When unstrained Ag3PO4 (P-43n) is measured, the refractive index is 1.975 (powder, at 589 nm, grain immersion in index oils). Within sX-LDA, body-centered cubic Ag3PO4 (+1.6% uniaxial strain along [001], other dimensions held) is found to have an onset energy of strong light absorption (abs. coeff. 10/μm) of 4.908 eV, a reflectance R at λ = 589 nm of 10.10 %, a real part of the complex refractive index at 589 nm of 1.931, an extinction coefficient at 589 nm of 0.023, a real part of the complex refractive index at 193 nm of 2.321 and an extinction coefficient at 193 nm of 0.523.
AuAlTiSe4 (I-4) was studied in CAM-B3LYP, where its onset energy of strong light absorption (abs. coeff. 10/μm) equals 4.820 eV, its reflectance R at λ = 589 nm equals 17.93 %, its real part of the complex refractive index at 589 nm equals 2.469, its extinction coefficient at 589 nm equals 0.000, its real part of the complex refractive index at 193 nm equals 2.391 and its extinction coefficient at 193 nm equals 1.729.
InWN3 (Pmc21) (+2% biaxial strain in the (001) plane) was studied in r²SCANh, where its onset energy of strong light absorption (abs. coeff. 10/μm) equals 2.506 eV, its reflectance R at λ = 589 nm equals 35.70 %, its real part of the complex refractive index at 589 nm equals 3.965, its extinction coefficient at 589 nm equals 0.116, its real part of the complex refractive index at 193 nm equals 2.064 and its extinction coefficient at 193 nm equals 1.792.
In the lab, Si3N4 (amorphous) shows a refractive index of 2.05 (infrared). Within DD-RSH-CAM, γ-Si3N4 is found to have an onset energy of strong light absorption (abs. coeff. 10/μm) of 7.874 eV, a reflectance R at λ = 589 nm of 12.72 %, a real part of the complex refractive index at 589 nm of 2.109, an extinction coefficient at 589 nm of 0.000, a real part of the complex refractive index at 193 nm of 2.414 and an extinction coefficient at 193 nm of 0.013.
Within SCAN0, K2MgIBr3 (Immm) (at 1.5 GPa) is found to have an onset energy of strong light absorption (abs. coeff. 10/μm) of 6.857 eV, a reflectance R at λ = 589 nm of 6.727 %, a real part of the complex refractive index at 589 nm of 1.700, an extinction coefficient at 589 nm of 0.000, a real part of the complex refractive index at 193 nm of 2.083 and an extinction coefficient at 193 nm of 0.112.
Within HSE, Ba2OTe (P4/nmm) (-3% biaxial strain in the (001) plane, other dimensions held) is found to have an onset energy of strong light absorption (abs. coeff. 10/μm) of 3.692 eV, a reflectance R at λ = 589 nm of 15.84 %, a real part of the complex refractive index at 589 nm of 2.322, an extinction coefficient at 589 nm of 0.000, a real part of the complex refractive index at 193 nm of 2.087 and an extinction coefficient at 193 nm of 1.512.
When unstrained LaAlO3 (R-3c) is measured, the refractive index is 2 (single crystal, at 611 nm). Within r²SCAN, LaAlO3 (Pm-3m) (on the lattice of LaGaO3) is found to have an onset energy of strong light absorption (abs. coeff. 10/μm) of 4.816 eV, a reflectance R at λ = 589 nm of 13.18 %, a real part of the complex refractive index at 589 nm of 2.140, an extinction coefficient at 589 nm of 0.000, a real part of the complex refractive index at 193 nm of 2.471 and an extinction coefficient at 193 nm of 0.514.
Within HSE, K2PbBr6 (I4/m) is found to have an onset energy of strong light absorption (abs. coeff. 10/μm) of 2.494 eV, a reflectance R at λ = 589 nm of 14.09 %, a real part of the complex refractive index at 589 nm of 2.185, an extinction coefficient at 589 nm of 0.171, a real part of the complex refractive index at 193 nm of 2.277 and an extinction coefficient at 193 nm of 0.122.
AuTlI4 (C2/m) (at 0.5 GPa) was studied in GGA-PBEsol, where its onset energy of strong light absorption (abs. coeff. 10/μm) equals 1.027 eV, its reflectance R at λ = 589 nm equals 27.41 %, its real part of the complex refractive index at 589 nm equals 1.992, its extinction coefficient at 589 nm equals 1.423, its real part of the complex refractive index at 193 nm equals 1.317 and its extinction coefficient at 193 nm equals 1.353.
Within GGA-PBEsol, HfV2WO10 (P4) (at 2.5 GPa) is found to have an onset energy of strong light absorption (abs. coeff. 10/μm) of 3.126 eV, a reflectance R at λ = 589 nm of 20.62 %, a real part of the complex refractive index at 589 nm of 2.655, an extinction coefficient at 589 nm of 0.138, a real part of the complex refractive index at 193 nm of 1.751 and an extinction coefficient at 193 nm of 1.210.
Zn8SeTe7 (Pmm2) (+1.2% shear strain between [100] and [001]) was studied in GGA-PBEsol, where its onset energy of strong light absorption (abs. coeff. 10/μm) equals 2.406 eV, its reflectance R at λ = 589 nm equals 31.41 %, its real part of the complex refractive index at 589 nm equals 3.531 and its real part of the complex refractive index at 193 nm equals 1.447.
MgHg2S3 (Cm) (Cm order) was studied in DD-PBE0, where its onset energy of strong light absorption (abs. coeff. 10/μm) equals 2.487 eV, its reflectance R at λ = 589 nm equals 21.27 %, its real part of the complex refractive index at 589 nm equals 2.670, its extinction coefficient at 589 nm equals 0.310, its real part of the complex refractive index at 193 nm equals 2.488 and its extinction coefficient at 193 nm equals 0.997.
Mg4HgS5 (R-3m) was studied in MS-PBEl, where its onset energy of strong light absorption (abs. coeff. 10/μm) equals 2.915 eV, its reflectance R at λ = 589 nm equals 22.80 %, its real part of the complex refractive index at 589 nm equals 2.827, its extinction coefficient at 589 nm equals 0.035, its real part of the complex refractive index at 193 nm equals 2.668 and its extinction coefficient at 193 nm equals 1.930.
Within GGA-PBEsol, Na2MnSnS4 (I-4) (on the lattice of Na2MnSnSe4) is found to have an onset energy of strong light absorption (abs. coeff. 10/μm) of 2.556 eV, a reflectance R at λ = 589 nm of 19.41 %, a real part of the complex refractive index at 589 nm of 2.538, an extinction coefficient at 589 nm of 0.281, a real part of the complex refractive index at 193 nm of 1.851 and an extinction coefficient at 193 nm of 1.604.
Within HSE03, Ti2Zr2S7Se (P3m1) is found to have an onset energy of strong light absorption (abs. coeff. 10/μm) of 1.770 eV, a reflectance R at λ = 589 nm of 39.97 %, a real part of the complex refractive index at 589 nm of 4.073, an extinction coefficient at 589 nm of 1.186, a real part of the complex refractive index at 193 nm of 1.943 and an extinction coefficient at 193 nm of 1.821.
When unstrained BaTiO3 (P4mm) is measured, the refractive index is 2.365 (at 546 nm). tetragonal BaTiO3 (P4mm) (+5.4% shear strain between [100] and [001]) was studied in MN15, where its onset energy of strong light absorption (abs. coeff. 10/μm) equals 6.053 eV, its reflectance R at λ = 589 nm equals 12.49 %, its real part of the complex refractive index at 589 nm equals 2.093, its extinction coefficient at 589 nm equals 0.000, its real part of the complex refractive index at 193 nm equals 2.922 and its extinction coefficient at 193 nm equals 0.450.
Within GGA-PBEsol, Mg4ZnHgAs4 (P3m1) (-4.5% uniaxial strain along [0001]) is found to have an onset energy of strong light absorption (abs. coeff. 10/μm) of 1.327 eV, a reflectance R at λ = 589 nm of 44.47 %, a real part of the complex refractive index at 589 nm of 4.573, an extinction coefficient at 589 nm of 1.373, a real part of the complex refractive index at 193 nm of 0.876 and an extinction coefficient at 193 nm of 2.445.
Sn2MgO3 (Pmn2_1) (+2% biaxial strain in the (001) plane) was studied in r²SCANh, where its onset energy of strong light absorption (abs. coeff. 10/μm) equals 2.594 eV, its reflectance R at λ = 589 nm equals 18.59 %, its extinction coefficient at 589 nm equals 0.000, its real part of the complex refractive index at 193 nm equals 1.641 and its extinction coefficient at 193 nm equals 0.904.
Measurements on H4Pb2CuO4Cl2 (P4mm) find a refractive index of 1.98 (diaboleite, single crystal). Within HSE, H4Pb2CuO4Cl2 (P4mm) is found to have an onset energy of strong light absorption (abs. coeff. 10/μm) of 6.079 eV, a reflectance R at λ = 589 nm of 8.418 %, a real part of the complex refractive index at 589 nm of 1.817, an extinction coefficient at 589 nm of 0.000, a real part of the complex refractive index at 193 nm of 2.143 and an extinction coefficient at 193 nm of 0.278.
CaPb4Te5 (I4/m) was studied in r²SCAN, where its onset energy of strong light absorption (abs. coeff. 10/μm) equals 1.748 eV, its reflectance R at λ = 589 nm equals 58.58 %, its real part of the complex refractive index at 589 nm equals 6.332, its extinction coefficient at 589 nm equals 2.718, its real part of the complex refractive index at 193 nm equals 0.880 and its extinction coefficient at 193 nm equals 1.543.
Within GGA-PBEsol, SrBiO3 (C2/m) is found to have an onset energy of strong light absorption (abs. coeff. 10/μm) of 1.062 eV, a reflectance R at λ = 589 nm of 12.70 %, a real part of the complex refractive index at 589 nm of 2.046, an extinction coefficient at 589 nm of 0.312, a real part of the complex refractive index at 193 nm of 1.845 and an extinction coefficient at 193 nm of 1.372.
As measured, MnSe (Fm-3m) has a refractive index of 3.12 (at 589 nm). Within TPSSh, MnSe (P-3m1) is found to have an onset energy of strong light absorption (abs. coeff. 10/μm) of 2.908 eV, a reflectance R at λ = 589 nm of 21.77 %, a real part of the complex refractive index at 589 nm of 2.749, an extinction coefficient at 589 nm of 0.000, a real part of the complex refractive index at 193 nm of 2.198 and an extinction coefficient at 193 nm of 1.176.
Mg2Ti2Ir2InAl (P-4m2) was studied in MVS, where its onset energy of strong light absorption (abs. coeff. 10/μm) equals 1.616 eV, its reflectance R at λ = 589 nm equals 57.46 %, its real part of the complex refractive index at 589 nm equals 5.829, its extinction coefficient at 589 nm equals 2.858, its real part of the complex refractive index at 193 nm equals 1.508 and its extinction coefficient at 193 nm equals 2.312.
Within GGA-PBEsol, Ga4TiO8 (C2/m) is found to have an onset energy of strong light absorption (abs. coeff. 10/μm) of 3.591 eV, a reflectance R at λ = 589 nm of 15.12 %, a real part of the complex refractive index at 589 nm of 2.273, an extinction coefficient at 589 nm of 0.000, a real part of the complex refractive index at 193 nm of 2.138 and an extinction coefficient at 193 nm of 0.741.
Ruddlesden-Popper K3Zn2F7 was studied in GGA-PBEsol, where its onset energy of strong light absorption (abs. coeff. 10/μm) equals 5.971 eV, its reflectance R at λ = 589 nm equals 4.456 %, its real part of the complex refractive index at 589 nm equals 1.535, its extinction coefficient at 589 nm equals 0.000, its real part of the complex refractive index at 193 nm equals 1.766 and its extinction coefficient at 193 nm equals 0.245.
Within r²SCAN, CaFeAs2O6 (R3) is found to have an onset energy of strong light absorption (abs. coeff. 10/μm) of 1.837 eV, a reflectance R at λ = 589 nm of 18.91 %, a real part of the complex refractive index at 589 nm of 2.076, an extinction coefficient at 589 nm of 0.882, a real part of the complex refractive index at 193 nm of 1.840 and an extinction coefficient at 193 nm of 0.823.
When SiC (wurtzite, P63mc) is measured, the refractive index is 2.648 (at 589.5 nm). Within mBJ, SiC (P3m1) is found to have an onset energy of strong light absorption (abs. coeff. 10/μm) of 5.572 eV, a reflectance R at λ = 589 nm of 18.64 %, a real part of the complex refractive index at 589 nm of 2.519, an extinction coefficient at 589 nm of 0.000, a real part of the complex refractive index at 193 nm of 3.815 and an extinction coefficient at 193 nm of 0.719.
LuScCu2O2Se2 (P4mm) (-1.5% uniaxial strain along [110]) was studied in GGA-PBEsol, where its onset energy of strong light absorption (abs. coeff. 10/μm) equals 2.045 eV, its reflectance R at λ = 589 nm equals 36.29 %, its real part of the complex refractive index at 589 nm equals 3.917, its extinction coefficient at 589 nm equals 0.646, its real part of the complex refractive index at 193 nm equals 2.123 and its extinction coefficient at 193 nm equals 2.208.
MgZnBiSbN4 (Pc) (+2% biaxial strain in the (001) plane) was studied in mTASK, where its onset energy of strong light absorption (abs. coeff. 10/μm) equals 2.468 eV, its reflectance R at λ = 589 nm equals 24.90 %, its real part of the complex refractive index at 589 nm equals 2.992, its extinction coefficient at 589 nm equals 0.001, its real part of the complex refractive index at 193 nm equals 2.204 and its extinction coefficient at 193 nm equals 1.243.
Within GGA-PBEsol, ZnTa2O6 (P42/mnm) (+1.5% biaxial strain in the (100) plane, other dimensions held) is found to have an onset energy of strong light absorption (abs. coeff. 10/μm) of 3.371 eV, a reflectance R at λ = 589 nm of 19.68 %, a real part of the complex refractive index at 589 nm of 2.595, an extinction coefficient at 589 nm of 0.000, a real part of the complex refractive index at 193 nm of 1.591 and an extinction coefficient at 193 nm of 1.254.
When SeO2 (P42/mbc) at ambient pressure is measured, the refractive index is 1.76 (at 589 nm). Within DD-RSH-CAM, SeO2 (P42/mbc) (at 4.5 GPa) is found to have an onset energy of strong light absorption (abs. coeff. 10/μm) of 6.449 eV, a reflectance R at λ = 589 nm of 11.02 %, a real part of the complex refractive index at 589 nm of 1.994, an extinction coefficient at 589 nm of 0.000, a real part of the complex refractive index at 193 nm of 2.796 and an extinction coefficient at 193 nm of 0.117.
Within r²SCAN, TlAlW2O8 (P-3m1) is found to have an onset energy of strong light absorption (abs. coeff. 10/μm) of 5.153 eV, a reflectance R at λ = 589 nm of 10.89 %, a real part of the complex refractive index at 589 nm of 1.985, an extinction coefficient at 589 nm of 0.000 and a real part of the complex refractive index at 193 nm of 2.096.